- TaWSSe3 [P-3m1], at 8 GPa: SCAN+rVV10 density of states within about 0.4 eV of the Fermi energy 0.329 states/eV per atom
- Li2NbVS4 [P-6m2]: HSE06 theoretical minimum vertical band gap 0.742 eV, directional harmonic mean hole mass ⟨1/m_h*⟩⁻¹ 0.777 m_0
- Pd2AuAl intermetallic [P4/mmm, no. 123]: AM05 density of states within about 0.2 eV of the Fermi energy 0.316 states/eV per atom, average v_F 8.179 10⁵ m/s, Voigt–Reuss–Hill shear modulus 51.93 GPa, VRH Young's modulus 141.3 GPa, elastic stiffness constant C11 224.9 GPa, elastic stiffness constant C12 127.5 GPa
- GaAl4N2P3 [I-4m2, no. 119]: HSE06 unit cell dimension a 3.578 Å, unit cell dimension c 24.54 Å, volumetric mass density 3.156 g/cm3, average nearest-neighbor distance ⟨d_NN⟩ 2.120 Å, minimum first-shell distance around N 2.001 Å, maximum distance from N to its first-shell neighbors 2.006 Å
- IrF4 (iridium fluoride) [Fdd2, no. 43], (100)-plane biaxial strain: +1%: optPBE-vdW net spin moment 0.20 μ_B/atom
- TaNbS4 (tantalum niobium sulfide) [P-3m1, no. 164], (0001)-plane biaxial strain: -1%: SCAN+rVV10 density of states within about 0.4 eV of the Fermi energy 0.637 states/eV per atom
- Na2CO3 [P21/m, no. 11]: HSE06 theoretical E_g 5.66 eV
- Ga6P2AsSb3 [P3m1, no. 156], (0001)-plane biaxial strain: +2%: MS-B86bl volume per atom 26.2 Å^3/atom
- 6R-TaSe2, (0001)-plane biaxial strain: +0.5%: HSEsol theoretical E_g 0.00 eV [measured: unstrained TaSe2 (phase not stated): band gap = 0 eV (a metal, no gap)]
- HfTi2Mo2N5 (hafnium titanium molybdenum nitride) [R3m, no. 160]: HSE06 theoretical E_g 0.00 eV
- Fe2Si (iron silicide) [P-3m1, no. 164], biaxially strained by +1% in the (0001) plane, cell otherwise fixed: PBEsol net spin moment 0.67 μ_B/atom
- BaAu2 intermetallic [Imma, no. 74], lattice parameters set to BaHg2 values: r²SCAN average nearest-neighbor distance ⟨d_NN⟩ 3.192 Å, mean distance between the gold site and the 10 closest atoms 3.473 Å
- Cd3Hg2ZnTe6 [P3m1], +1.6% biaxial strain in the (0001) plane: HSE06 theoretical minimum vertical band gap 0.732 eV, E(ε) − E(0) 3.776 meV atom⁻¹, average in-plane stress (tensile positive) 1.170 GPa
- PuNTe [P4/nmm, no. 129], (001)-plane biaxial strain: +3%: HSE06 density of states within about 0.2 eV of the Fermi energy 0.371 states/eV per atom, degree of spin polarisation around E_F 6.19 %, largest local magnetic moment (spin contribution) 3.676 μB
- YbSe (ytterbium selenide) [Pm-3m, no. 221]: r²SCAN volume per atom 23.3 Å^3/atom [measured: YbSe (Fm-3m): volume = 22.67 Å³/atom (diffraction)]
- Mn3Ge [P63/mmc]: LDA net spin moment 0.93 μ_B/atom [measured: Mn3Ge (D0_22, I4/mmm): saturation moment per atom = 0.23 μB (298 K, composition Mn3.4Ge)]